{"formula": "fcc Cu", "case": "(001) facet, 5.4 Å film", "measured": "bulk Cu (Fm-3m): band gap 0 eV (a metal, no gap)", "xc": "DFT (r2SCAN)", "calculated E_gap [eV]": 0.00}
{"formula": "MnNiSeTe", "sg": "P3m1", "case": "(11-20) surface, 7.8 Å film", "xc": "DFT (PBEsol)", "remark": "doubtful", "calculated E_gap [eV]": 0.00}
{"formula": "PtNi3", "sg": "C2/m", "case": "(100) surface, 12.7 Å film", "xc": "DFT (r2SCAN)", "calculated E_gap [eV]": 0.00}
{"formula": "BN", "sg": "P-6m2, no. 187", "case": "2D sheet, 4 layers", "measured": "BN (P-6m2): optical gap 5.83 eV (film, 1 layer, UV-vis absorption)", "xc": "HSE06@PBE", "calculated E_gap [eV]": 5.68}
{"formula": "SnSi2", "sg": "I4/mmm, no. 139", "case": "(110) facet, 9.4 Å film", "xc": "DFT (PBEsol)", "calculated E_gap [eV]": 0.00}
{"formula": "InGaAl2O6", "sg": "R32, no. 155", "xc": "DFT (r2SCAN)", "calculated E_gap [eV]": 3.39}
{"formula": "RbKPtCl6", "sg": "F-43m, no. 216", "xc": "DFT (PBE)", "calculated E_gap [eV]": 1.80}
{"formula": "OII-HfO2", "case": "(001) facet, 13.0 Å film", "measured": "bulk HfO2 (phase not stated): band gap 5.93 eV", "xc": "HSE06@PBE", "calculated E_gap [eV]": 5.50}
{"formula": "HfZrC2", "sg": "R-3m", "case": "(10-10) surface, 3.8 Å film", "xc": "DFT (PBE)", "calculated E_gap [eV]": 0.40}
{"formula": "η2-AlCu", "case": "(100) facet, 18.9 Å film", "measured": "bulk AlCu (C2/m): band gap 0 eV (metallic, no gap)", "xc": "DFT (PBE)", "calculated E_gap [eV]": 0.00}
{"formula": "ordered Ta0.5Nb0.5C", "sg": "R-3m, no. 166", "case": "(11-20) facet, 9.4 Å film", "xc": "DFT (PBEsol)", "calculated E_gap [eV]": 0.00}
{"formula": "WS2", "sg": "P6_3/mmc, no. 194", "case": "2D sheet, 1 layer", "measured": "WS2 (P63/mmc): optical gap 1.98 eV (nanostructure, 1 layer, room-temperature photoluminescence)", "xc": "HSE06@PBE", "calculated E_gap [eV]": 2.47}
{"formula": "W3Ag", "sg": "Cmmm, no. 65", "case": "(010) facet, 4.4 Å film", "xc": "DFT (PBE)", "calculated E_gap [eV]": 0.00}
{"formula": "trigonal Te", "sg": "P3_121, no. 152", "measured": "band gap 0.33 eV", "xc": "HSE06+D3(BJ)", "calculated E_gap [eV]": 0.61}
{"formula": "Nb2WVO8", "sg": "Cmm2, no. 35", "xc": "hybrid DFT (HSE06)", "remark": "not the ground state", "calculated E_gap [eV]": 0.00}
{"formula": "TiO2", "sg": "P6222", "case": "(11-20) surface, 12.4 Å film", "measured": "bulk TiO2 (phase not stated): band gap 3.05 eV (at T above 800 K)", "xc": "hybrid DFT (HSE06)", "calculated E_gap [eV]": 4.78}
{"formula": "PtS2", "sg": "P-3m1, no. 164", "case": "2D sheet, 3 layers", "measured": "PtS2 (1T layered, P-3m1): band gap 1.03 eV (few layers, film, 3.8 nm, 77 K, STS)", "xc": "DFT-LDA", "calculated E_gap [eV]": 0.49}
{"formula": "brucite H2MgO2", "xc": "HSE06@PBE", "calculated E_gap [eV]": 6.35}
{"formula": "zincblende GaP", "sg": "F-43m, no. 216", "measured": "band gap 2.35 eV (an indirect gap, at 1.3 K)", "xc": "DFT (PBEsol)", "calculated E_gap [eV]": 1.54}
{"formula": "PdNiSi2", "sg": "Pmc2_1, no. 26", "xc": "DFT (PBE)", "calculated E_gap [eV]": 0.00}
{"formula": "ordered Mg0.6Zn0.4O", "sg": "I4/mmm, no. 139", "case": "(110) facet, 8.5 Å film", "xc": "r²SCAN+D3(BJ)-ATM", "calculated E_gap [eV]": 2.81}
{"formula": "alpha-GeSe", "sg": "Pnma", "case": "sheet, 3 layers", "measured": "GeSe (Pnma): band gap 1.26 eV (nanostructure, 4 layers, diffuse reflectance)", "xc": "rev-vdW-DF2", "calculated E_gap [eV]": 0.87}
{"formula": "PbSn3O4", "sg": "Amm2, no. 38", "xc": "DFT-LDA", "remark": "doubtful: the gap is so narrow that the bands may be crossed or inverted", "calculated E_gap [eV]": 0.07}
{"formula": "face-centered cubic Au", "case": "(110) facet, 4.3 Å film", "measured": "bulk Au (Fm-3m): band gap 0 eV (a metal, no gap)", "xc": "DFT (PBEsol)", "calculated E_gap [eV]": 0.00}